C₆NbTa₂V₃ (space group P4mm), neutral Ta vacancy (Vac(Ta)) (site 2 of 2), 48-atom supercell by r2SCAN+D3(BJ) => near-Fermi-level density of states (DOS, window half-width ≈ 0.4 eV) 0.445 states/eV per atom
Cr3Si-type AlMo₃, Fe dopant on a Mo site (FeMo), 16.7% Fe doping by r2SCAN => near-Fermi-level density of states (DOS, window half-width ≈ 0.4 eV) 0.611 states/eV per atom
Fe₈Mn₃Si₅ (space group Pm3̄m), neutral Si vacancy (VSi) (site 3 of 3), 32-atom supercell by r2SCAN (remark: doubtful) => near-Fermi-level density of states (DOS, window half-width ≈ 0.4 eV) 0.530 states/eV per atom, spin polarization near EF 78.58 %, total spin magnetic moment of the cell 14.03 μB, largest atomic spin magnetic moment 3.031 μB
ordered LaIr₂Sn₁.₅Ge₀.₅ (space group P4̄m2) by r2SCAN+SOC => near-Fermi-level density of states (DOS, window half-width ≈ 0.4 eV) 0.512 states/eV per atom
Mo₃TiV₈ (space group P3m1), Ta dopant on a vanadium site (Ta(V)) (site 1 of 4), sublattice concentration 1/24 by r2SCAN => near-Fermi-level density of states (DOS, window half-width ≈ 0.4 eV) 0.738 states/eV per atom
Pt3Al (space group Pm-3m), Ga substituting for Al, 1 in 8 by r2SCAN+SOC => near-Fermi-level density of states (DOS, window half-width ≈ 0.4 eV) 0.565 states/eV per atom
Ge₃Ta₄V (space group C2/c), neutral Ge antisite on the Ta site (Ge(Ta)), 32-atom supercell by HSE12 => near-Fermi-level density of states (DOS, window half-width ≈ 0.4 eV) 0.342 states/eV per atom
TiTa3W2N6 (space group P3m1), P substituting for N (site 4 of 6), 5.56% P by r2SCAN => near-Fermi-level density of states (DOS, window half-width ≈ 0.4 eV) 0.303 states/eV per atom, spin polarization near EF -19.70 %, total spin magnetic moment of the cell 1.81 μB, largest atomic spin magnetic moment 0.402 μB
IrPt₂Sc₄Zn (space group R3̄m) by vdW-DF-C09 => near-Fermi-level density of states (DOS, window half-width ≈ 0.4 eV) 0.601 states/eV per atom
Ba₂Ga₅InSr₃ (space group P6̄m2), Sc dopant on a Sr site (ScSr) (14-fold site), sublattice concentration 1/12 by PBEsol => near-Fermi-level density of states (DOS, window half-width ≈ 0.4 eV) 0.596 states/eV per atom
Ba8AuN2 (space group P-1), P substituting for N, 1 in 6 by HSE03 => near-Fermi-level density of states (DOS, window half-width ≈ 0.4 eV) 0.815 states/eV per atom
Zr4IrGa (space group I422) by MS-PBEl => near-Fermi-level density of states (DOS, window half-width ≈ 0.4 eV) 1.075 states/eV per atom
CGaMn₃ (space group R3̄m) by r2SCAN+rVV10 => near-Fermi-level density of states (DOS, window half-width ≈ 0.4 eV) 0.487 states/eV per atom, spin polarization near EF -32.74 %, largest atomic spin magnetic moment 3.138 μB; vs experiment: CGaMn3 (Pm-3m): ordered moment 1.54 μB (powder, for Mn, 150 K, neutron diffraction)
AgBa₃Sr₃Zn₂ (space group P31m) by TASK => near-Fermi-level density of states (DOS, window half-width ≈ 0.4 eV) 1.097 states/eV per atom
Ir₅Nb (space group P2/m) by BEEF-vdW => near-Fermi-level density of states (DOS, window half-width ≈ 0.4 eV) 0.727 states/eV per atom
N₅NbTi₂Zr₂ (space group R3m), neutral Nb antisite on the Zr site (NbZr) (site 1 of 2), 40-atom supercell by r2SCAN+SOC (remark: doubtful: the cells may differ in a second way, such as a distortion that only some of them made, so their differences needn't come from the stated change) => near-Fermi-level density of states (DOS, window half-width ≈ 0.4 eV) 0.376 states/eV per atom
delta-Al₃Pd₂ (space group P3̄m1) by HISS => near-Fermi-level density of states (DOS, window half-width ≈ 0.4 eV) 0.188 states/eV per atom
Ca₂GaPd₆ (space group C2/m), In dopant on a Pd site (InPd) (11-fold site), sublattice concentration 1/24 by PBEsol => near-Fermi-level density of states (DOS, window half-width ≈ 0.4 eV) 0.368 states/eV per atom
ordered Hf₀.₅Zr₀.₅Cr₂ (space group F4̄3m), Mo dopant on a Cr site (MoCr), sublattice concentration 1/16 by BEEF-vdW => near-Fermi-level density of states (DOS, window half-width ≈ 0.4 eV) 0.829 states/eV per atom
InMgPdTi (space group P4mm) by r2SCAN => near-Fermi-level density of states (DOS, window half-width ≈ 0.4 eV) 0.735 states/eV per atom
Au₂Bi₄Rh (space group C2/m), neutral Rh antisite on the Au site (RhAu) (next to 2 Au and 6 Bi), 28-atom supercell by HISS => near-Fermi-level density of states (DOS, window half-width ≈ 0.4 eV) 0.375 states/eV per atom
RuCo2PtAl4 (space group Cmmm), neutral Co vacancy, 32-atom cell by PBEsol => near-Fermi-level density of states (DOS, window half-width ≈ 0.4 eV) 0.332 states/eV per atom, spin polarization near EF 0.39 %, total spin magnetic moment of the cell 0.477 μB, largest atomic spin magnetic moment 0.164 μB
SnTe₂Zn (space group Pmmn) by LDA (remark: doubtful) => near-Fermi-level density of states (DOS, window half-width ≈ 0.4 eV) 0.134 states/eV per atom
Cu₂GaMg₃Y₃ (space group P6̄2m), Zn dopant on a Mg site (ZnMg), sublattice concentration 1/9 by r2SCAN => near-Fermi-level density of states (DOS, window half-width ≈ 0.4 eV) 0.613 states/eV per atom